DFT results

formula & space group & case & measured & theory & remark & result \\
\hline
Ge3C & P3m1, trigonal & point defect V_C^0, Ge-rich limit, 36-atom supercell & - & PET-MAD-S 1.6 (machine-learned potential) & - & E_f 0.2 eV \\
SnSi7 & R3m & - & - & PBEsol & - & lattice parameter a 3.931 angstrom; c 38.75 angstrom \\
(101)-oriented CuLiS surface & P4_2/mmc, tetragonal & 9.5 Å thick film & - & PBEsol & - & ionization energy 3.5 eV \\
LiAlO2 & P41212 & (001) surface, 14.1 Å film & - & revTPSS & doubtful: it includes the strain energy of another functional's geometry & surface formation energy 1.7 J/m² \\
Mg4Na4Sb3P & Cm, monoclinic & point defect Sb_P^0, 48-atom cell, chemical potentials of the pure elements & - & r²SCAN & - & E_f 0.0 eV \\
(11-20)-oriented 3R-YCuO2 surface & - & 3.5 Å thick film & - & PBEsol & - & surface formation energy 0.9 J/m² \\
CdZnO2 & R3m & (11-20) surface, 6.9 Å film & - & HSE06 & - & EA 4.4 eV \\
PtTe & R-3m & neutral N interstitial, 28-atom cell & - & vdW-DF-cx & - & electronic DOS in a window of about ±0.4 eV centered on the Fermi energy 0.447 states/eV per atom \\
(11-20)-oriented In3Ga2As5 surface & R3m, rhombohedral & 4.2 Å thick film & - & r²SCAN & - & computed minimum vertical band gap 2.068 eV \\
SrCaF4 & P4/mmm & - & - & PBEsol & - & lattice parameter a 3.950 angstrom; c 5.624 angstrom; density 3.855 g cm⁻³; mean nearest-neighbour distance 2.399 angstrom; shortest nearest-neighbor distance 2.385 angstrom \\
hexagonal close-packed Rh & - & - & Rh (Fm-3m): volume 13.75 Å³/atom (diffraction) & PBE & - & V/N 14 Å³/atom \\
YCuCoP2 & I-4m2 & (100) surface, 7.7 Å film & - & LDA & - & electronic DOS in a window of about ±0.2 eV centered on the Fermi energy 0.571 states/eV per atom \\